Within a calculation of effective masses (r2SCAN on HSE06+D3's structure, without spin-orbit coupling), tetragonal Zn2SeBr2 in I-4m2 is found to have a mean hole effective mass mh* of 1.01 m₀, an electron DOS mass of 0.24 m₀, a lightest principal electron mass of 0.24 m₀, a largest principal value of the conduction-band effective mass tensor of 0.27 m₀, an energy of the next band above the CBM at the same k-point, relative to the CBM of 1.75 eV and a m*_DOS,h of 2.72 m₀.
Within hybrid DFT (HSE06), defect chalcopyrite ZnGa2S4 is found to have a computed minimum vertical gap between the valence and conduction bands of 3.54 eV.
Within r2SCAN+rVV10, orthorhombic In3SbTe2 in Immm is found to have a V/N of 29 Å3/atom.
Within DFT (r2SCAN), hexagonal Li5Pt3Sb3 in P6_3/mmc is found to have a magnetization M of 0.0 μB per atom.
Ba2AlSi3 in Imm2 was studied in optB86b-vdW, where its E_f equals -0.4 eV atom⁻¹.
Within r2SCAN+D4, tetragonal WO3N in I4mm is found to have a V/N of 20 Å3/atom.
Within hybrid DFT (HSE06), tetragonal La2O2Te in I4/mmm is found to have a computed minimum vertical gap between the valence and conduction bands of 3.05 eV.
Within a learned potential, Reuss's bound at 300 K, on a structure that the potential relaxed and DFT didn't, hexagonal Ti3Mo2Ga3H in P6_3/mcm is found to have a MLIP-predicted bulk modulus (Reuss average) at 300 K of 155.4 GPa.
Within r2SCAN+rVV10, tetragonal TlBa2O3F in I4mm is found to have an E_f of -2.5 eV atom⁻¹.
Within hybrid DFT (HSE06), monoclinic NbS2Br2 in C2/m is found to have a computed minimum vertical gap between the valence and conduction bands of 2.29 eV.
Within isotropic Eliashberg theory in PBEsol, tetragonal BaIr2As2 in I4/mmm is found to have an isotropic Eliashberg Tc of 2.3 K.
cubic Cs2LiIrI6 in Fm-3m was studied in DFT (r2SCAN), where its E_f equals -1.0 eV atom⁻¹.
Within r2SCAN+rVV10, from the optical spectrum, BiSnTe in P3m1 is found to have a Drude plasma energy ħω_p of 8.64 eV.
Within r2SCAN+rVV10, PbI2 in P-62m is found to have an E_f of -0.6 eV atom⁻¹. Measurements on PbI2 (trigonal, P-3m1) find a formation enthalpy of -175.5 kJ/mol (298 K).
Within DFT (r2SCAN), rhombohedral Pd3TlBiS2 in R-3m is found to have an E_f of -0.4 eV atom⁻¹.
Within hybrid DFT (HSE06), trigonal Hf2TiS6 in P-31m is found to have a computed minimum vertical gap between the valence and conduction bands of 2.03 eV.
Within r2SCAN+rVV10, triclinic P2TeO7 in P-1 is found to have an E_f of -2.0 eV atom⁻¹. Experimentally, P2TeO7 (phase not stated) has a formation enthalpy of -1925.9 kJ/mol (298 K).
LaAl3S6 in R3 was studied in DFT (r2SCAN), where its magnetization M equals 0.0 μB per atom.
orthorhombic NaGe2N3 in Cmc2_1 was studied in r2SCAN+rVV10 with independent particles and HSE06's gap, at 589 nm, where its birefringence Δn at 589 nm for a photon energy below the direct gap equals 0.055 and its sub-direct-gap refractive index n(589 nm) equals 2.14.
Within evGW0 from r2SCAN, tetragonal Zn4SbPI2 in I-4 is found to have a minimum direct band gap (evGW0) of 2.74 eV.
Within optB86b-vdW, monoclinic Ba(BrO3)2 in Cm is found to have an E_f of -0.8 eV atom⁻¹. In experiments on Ba(BrO3)2 (C2/c), the formation enthalpy is -752.7 kJ/mol (compiled standard thermochemical table).
Within DFT (r2SCAN), cubic ScHfTcPt in F-43m is found to have a ρ of 12.45 g/cm³, an energy relative to competing phases of 40 meV atom⁻¹, a cohesion energy of 6.46 eV atom⁻¹ and a DOS at the Fermi level of 0.27 per eV per atom.
trigonal ZnGeP2S6 in P3 was studied in r2SCAN+D4, where its ρ equals 3.11 g/cm³.
Within DFT (r2SCAN), tetragonal Na6PbO5 in I4mm is found to have a maximum Brillouin figure of merit n⁷p²/(ρv) of 38.6 10⁻⁹ m² s/kg, an orientation-averaged dn/dp of -4.34 10⁻³ per GPa, a highest photoelastic stress coefficient of 4.42 per TPa and a max. AOFM for longitudinal acoustic waves of 1.38 10⁻¹⁵ s³/kg.
cubic Zr2MoPd in Fm-3m was studied in DFT (r2SCAN), where its E_f equals -0.3 eV atom⁻¹.
Within DFT (r2SCAN), Hf3Zr3ReBi2 in P-62m is found to have a ρ of 11.60 g/cm³, a cohesion energy of 5.69 eV atom⁻¹ and a DOS at the Fermi level of 0.863 per eV per atom.
Within hybrid DFT (HSE06), orthorhombic Na3PO2S2 in Fmm2 is found to have a computed band-gap energy of 4.6 eV.
Within r2SCAN, of the electrons alone, at long wavelengths, monoclinic Cu2GeS3 is found to have a refractive index n of 3.390 and a double refraction of 0.243.
TiAl3-type Pd3In was studied in isotropic Eliashberg theory in r2SCAN, where its r2SCAN-based critical temperature within the isotropic Migdal–Eliashberg formalism equals 0.0 K.
Within DFT (r2SCAN), tetragonal Cd2SiS4 in I-4 is found to have an E_f of -0.8 eV atom⁻¹.
hexagonal CaRh6SiP3 in P-6m2 was studied in DFT-PBEsol, where its electron-phonon-coupling-weighted log-average phonon energy equals 18.9 meV, its London penetration depth λL in the clean limit equals 77 nm, its superconducting coherence length in the clean limit equals 3050 nm and its twice the first moment of the Eliashberg function α²F(ω) equals 206 meV².
tetragonal Be(N3)2 in P4_2/m was studied in r2SCAN+rVV10, where its V/N equals 13 Å3/atom.